Simulation summary

PBE gives PdAuSn2 (P-3m1) (-1.5% uniaxial strain along [0001]) a ⟨ε_⊥⟩ of 0.528 %. MACE-MPA-0+D3(BJ) (machine-learned potential) gives CdGa2O4 spinel a formation energy from the elements of -1.86 eV per atom. In the lab, CdGa2O4 (Fd-3m) shows a formation enthalpy of -1355 kJ/mol (298 K). AM05 predicts that trigonal Zr2HfO6 (P-3m1) (at 5 GPa) has a hole conductivity effective mass (directional harmonic mean) of 0.706 m0. rSCAN gives GaAs (+1.6% axial strain in the [110] direction) a volume of 23.1 A^3/atom. Experiment gives unstrained GaAs (F-43m) a volume of 22.59 Å³/atom (diffraction). rev-vdW-DF2 predicts that CdPbO2 (P4mm) has a theoretical E_g of 1.42 eV. PBE predicts that Co4Ag3Al7 (P3m1) (on the lattice of Co4Cu3Al7) has a density of states N(E) averaged over approximately E_F ± 0.4 eV of 0.589 states/eV per atom and a largest local spin magnetic moment μ_spin of 0.918 Bohr magnetons. B3PW91 predicts that CdZnSe2 (P3m1) has a theoretical E_g of 1.94 eV. In experiments on CdZnSe2 (alloy, F-43m), the band gap is 2.1 eV (experimental value quoted from Adachi's 2009 compilation). GW (G₀W₀@PBE) predicts that tetragonal PbTiO3 has a theoretical E_g of 3.23 eV. r2SCAN predicts that hexagonal Au2CuSn (P-6m2) has a formation energy from the elements of 0.05 eV per atom. LDA gives trigonal SrNbBiS6 (P312) a volumetric mass density of 4.590 g/cc, an average nearest-neighbor distance of 2.520 Å, a lattice constant a of 6.896 Å, a lattice parameter c of 5.111 Å and a mean distance d_avg of the 6 nearest atoms from the Bi site of 2.752 Å. HSE06@PBE gives trigonal SbI3 a theoretical smallest direct gap of 2.577 eV. In experiments on SbI3 (R-3), the band gap is 2.2 eV. PET-OMAD-S (machine-learned potential) gives Ge9Si (I-4m2) (+1.12% shear strain between [001] and [110]) an elastic strain energy of 0.460 meV atom⁻¹ and a stress in shear of 0.577 GPa. SevenNet-0 (machine-learned potential) predicts that Ag2TaNbO6 (P4/mmm) has a lowest optical phonon frequency at Γ (imaginary shown as negative) of -140.8 cm^-1. PBE predicts that rhombohedral ZrNbCSi (R3m) has a volumetric mass density of 6.136 g/cc, an average nearest-neighbor distance of 2.362 Å, a lattice constant a of 3.248 Å, a lattice parameter c of 19.93 Å and a mean distance d_avg of the 3 nearest atoms from the Zr site of 2.287 Å. LDA gives Ga2SbCl (P-6m2) a volume of 26.1 A^3/atom. PBE gives orthorhombic In2Sb2PAs3 (Pmm2) a density of states N(E) averaged over approximately E_F ± 0.2 eV of 0.271 states/eV per atom. MACE-MPA-0 (machine-learned potential) gives cubic PbCaTiSnO6 (F-43m) a formation energy from the elements of -2.36 eV per atom. r2SCAN+D3(BJ) predicts that Cu3Zn3OS5 (P3m1) (at 1 GPa) has a density of states N(E) averaged over approximately E_F ± 0.4 eV of 0.212 states/eV per atom. PBEsol predicts that Al2NP (P3m1) (-1.2% biaxial strain in the (0001) plane) (remark: doubtful: the k-mesh, or the interpolation on it, may be too coarse) has a lattice parameter c of 5.814 Å and a smallest first-neighbour distance of nitrogen of 1.899 Å. AM05 gives a 2D sheet of MoSe2 a valence band maximum below the vacuum level of 5.42 eV. PBEsol predicts that orthorhombic CuCoTiO4 (Imma) (under biaxial strain of -0.5% in the (001) plane) has a lattice constant a of 5.771 Å, a b of 5.886 Å, a lattice parameter c of 8.093 Å, a volumetric mass density of 5.663 g/cc, an average nearest-neighbor distance of 1.939 Å and a smallest first-neighbour distance of titanium of 1.970 Å. MACE-MPA-0 (machine-learned potential) predicts that Cu2Sc3GaO8 (R-3m) (-3% biaxial strain in the (11-20) plane) has a volume of 11.4 A^3/atom. HSE06@PBE gives orthorhombic HfZrSi2O8 (Amm2) (at 3 GPa) a theoretical E_g of 4.39 eV. PBE0 gives cubic KNbCl6 (F-43m) a theoretical E_g of 3.88 eV.